calcium ferrite-type strontium indium oxide, with r2SCAN cell and atomic positions
functional: G0W0 from PBE
theoretical smallest direct band-gap energy E$_{g}$,dir: 3.59 eV
measured: optical gap = 3.8 eV (from a Tauc plot, at an unstated temperature, by diffuse reflectance, on a powder)

Cd12Ge17B8O58 in P-4
functional: B3LYP
formation energy from the elements: -1.80 eV/atom